crystal & space group & system & observed & method & remark & result \\
\hline
H2PbSr3 & Cmcm & at the lattice parameters of Ca3PbH2 & - & DFT-HSE06 & - & Debye temperature Θ_D from the average sound velocity 246.8 K \\
Cr3N4Nb4W & Amm2 & ε_[100] = -0.5%, uniaxial & - & DFT-PBEsol & - & atomic volume 11.2 Å3/atom \\
C10H10Cl2ZnN6O2 & P-1 & - & - & rVV10 & - & softest optical mode frequency at q = 0 (negative if unstable) 30.71 1/cm \\
KLiNb2S6 & R3 & - & - & SevenNet-0 (machine-learned potential) & - & enthalpy of formation -1.03 eV atom⁻¹ \\
Fe5In & P-3m1 & - & - & MS-PBEl & - & calculated band gap 0.00 eV \\
F6MnNi & R-3 & - & - & DFT-PBEsol & - & single-crystal elastic constant C44 58.34 GPa; maximum atom-resolved spin moment 2.582 μ_B; Hill-averaged Poisson ratio 0.108; longitudinal acoustic velocity (polycrystalline average) 4.652 km/s; aggregate shear-wave velocity V_S 3.083 km/s; Debye temperature Θ_D from the average sound velocity 444.4 K \\
MnCrP2 & P63/mmc & - & - & DFT-HSE06 & - & calculated band gap 0.00 eV \\
Ta & Fm-3m & - & Ta (Im-3m): density 16600 kg/m³ (at STP) & DFT-r2SCAN & - & D_calc 16.08 g/cm³; average nearest-neighbor distance 2.979 Å; length of lattice vector a 4.213 Å; average distance from the Ta site to its 12 nearest neighbors 2.979 Å \\
CO2 & Cmce & - & - & MACE-MPA-0 (machine-learned potential) & doubtful: it includes the strain energy of another functional's geometry & enthalpy of formation -1.47 eV atom⁻¹ \\
Al2NiRu & P4/mmm & - & - & PET-OMat-S (machine-learned potential) & - & atomic volume 12.8 Å3/atom \\
GaMg2Zr & I4/mmm & at the lattice parameters of ZrIn2Ga & - & DFT-HSE06 & - & D(E) averaged from about 0.2 eV below to about 0.2 eV above E_F 0.744 states/eV per atom; avg. Fermi velocity v_F 4.054 10⁵ m/s \\
Al6CoTiW & P2 & - & - & DFT-r2SCAN & - & atomic volume 14.8 Å3/atom \\
PtZn8 & I4/mmm & (001) in-plane biaxial strain of +2% & - & MACE-MPA-0 (machine-learned potential) & - & atomic volume 14.8 Å3/atom \\
Mg4SeTe4Zn & Cm & - & - & DFT-HSE06 & - & electron effective mass 0.18 m_e \\
Ti3Fe4Sn & P4/mmm & - & - & DFT-r2SCAN & doubtful: two programs disagree under PBEsol & index of refraction at 589 nm 4.979; extinction coefficient at 589 nm 3.105; extinction coefficient at 193 nm 2.354 \\
AuCuNa2Se2 & C2/m & - & - & DFT-PBEsol & - & D_calc 5.146 g/cm³; average nearest-neighbor distance 2.519 Å; length of lattice vector a 13.86 Å; cell length b 4.270 Å; c 5.064 Å; lattice angle β of the conventional cell 90.08 deg \\
C15H10O2 & P-1 & - & a = 3.89, b = 9.384, c = 14.852 Å (single crystal, 296 K, single-crystal X-ray diffraction, on the paper's own axes) & r²SCAN+D3(BJ) & - & cell length b 9.279 Å; c 14.73 Å; D_calc 1.482 g/cm³; average nearest-neighbor distance 1.148 Å \\
AsCoZr & P4/nmm & - & - & OFR2 & - & D(E) averaged from about 0.2 eV below to about 0.2 eV above E_F 0.803 states/eV per atom \\
Al5Co2Ti & P2/m & - & - & DFT-HSE06 & - & bulk modulus B 137 GPa \\
B2 RhTi & - & - & - & DFT-PBEsol & doubtful: the cell is unstable against strain in DFT & single-crystal elastic constant C11 163.0 GPa; single-crystal elastic constant C12 229.3 GPa; single-crystal elastic constant C44 67.35 GPa \\
A15 AuV3 & - & +1% [001] uniaxial strain, lateral dimensions fixed & unstrained AuV3 (A15, Pm-3n): band gap 0 eV (a metal, no gap) & DFT-HSE06 & - & calculated band gap 0.00 eV \\
Hg4PbS5 & I4/mmm & at 2 gigapascals & - & GAM & - & atomic volume 23.6 Å3/atom \\
YTaBi2O8 & Imm2 & - & - & SevenNet-0 (machine-learned potential) & - & bulk modulus B 126 GPa \\
Ga3In2P5 & Imm2 & (100) in-plane biaxial strain of +0.8% & - & DFT-r2SCAN & - & atomic volume 22.6 Å3/atom \\